Calculated properties

According to PET-OMat-S (machine-learned potential), copper germanide (Cu5Ge) [C2/m] has a cell volume per atom of 12 Å³ per atom.
According to AM05, Rb2TlPO4 [I-42m] has a cell volume per atom of 20 Å³ per atom.
At the GAM level, stannite Cu2HgGeS4 [I-42m] shows a cell volume per atom of 21 Å³ per atom. In experiments on Cu2HgGeS4 (I-42m), the volume is 19.84 Å³/atom (diffraction).
At the PBEsol level, aluminum boride (AlB) [R-3m] shows a cell volume per atom of 11 Å³ per atom.